Calculated properties

PET-MAD-S 1.6 (machine-learned potential) run on cubic Hf₃N₄ (No. 220), ε = +3% along [110], all other strain components zero (remark: without LO-TO splitting) finished: top optical phonon = 671 cm-1
DFT-HSE06 run on hexagonal ordered SrCuSi₀.₅Ge₀.₅ (No. 187) (remark: without LO-TO splitting) finished: top optical phonon = 278 cm-1
PET-MAD-S 1.6 (machine-learned potential) run on monoclinic NbNiPt (No. 15), under biaxial strain of +1.5% in the (001) plane (remark: without LO-TO splitting) finished: top optical phonon = 284 cm-1
HSE12s run on tetragonal CuLi₂ (No. 139), with the lattice vectors of Ag₂Cu (remark: without LO-TO splitting) finished: top optical phonon = 317 cm-1
DFT-r2SCAN run on tetragonal FeGa₅Hf (No. 123), [100] axis strained uniaxially by -1.2% (remark: without LO-TO splitting) finished: top optical phonon = 313 cm-1
DFT-HSE06 run on rhombohedral F₆HgPb (No. 148) (remark: doubtful: it relaxed to a cell whose proportions differ from the given one's by over 8%; without LO-TO splitting) finished: top optical phonon = 553 cm-1
EAM (force field) run on monoclinic TaTiW₂ (No. 6) (remark: without LO-TO splitting) finished: top optical phonon = 275 cm-1
r²SCAN+D3(BJ) run on GaAlTe2 (P-6m2) (remark: without LO-TO splitting) finished: top optical phonon = 441 cm-1
vdW-DF3-opt1 run on hexagonal Al₅Mn (No. 189), under biaxial strain of +1% in the (0001) plane (remark: without LO-TO splitting) finished: top optical phonon = 408 cm-1
DFT-PBEsol run on rhombohedral AsCuGeSe (No. 160) (remark: without LO-TO splitting) finished: top optical phonon = 279 cm-1
DFT-PBEsol run on tetragonal CrSi₂ (No. 139) (remark: without LO-TO splitting) finished: top optical phonon = 492 cm-1; vs measured: CrSi2 (P6422): highest zone-centre phonon = 456 cm⁻¹ (single crystal, 295 K, circularly polarised Raman)
DFT-PBEsol run on orthorhombic CuO₂Rb (No. 63) (remark: without LO-TO splitting) finished: top optical phonon = 664 cm-1
DFT-r2SCAN run on tetragonal Al₃Mn₂Ni (No. 123) (remark: doubtful; without LO-TO splitting) finished: top optical phonon = 332 cm-1
PET-MAD-S 1.6 (machine-learned potential) run on tetragonal ordered K₀.₅Na₀.₅CdBi (No. 99) (remark: without LO-TO splitting) finished: top optical phonon = 132 cm-1
DFT-r2SCAN run on orthorhombic AsK₂O₈PSr₂ (No. 38) (remark: without LO-TO splitting) finished: top optical phonon = 1062 cm-1
PET-MAD-S 1.6 (machine-learned potential) run on YScZnAg (P4mm) (remark: without LO-TO splitting) finished: top optical phonon = 195 cm-1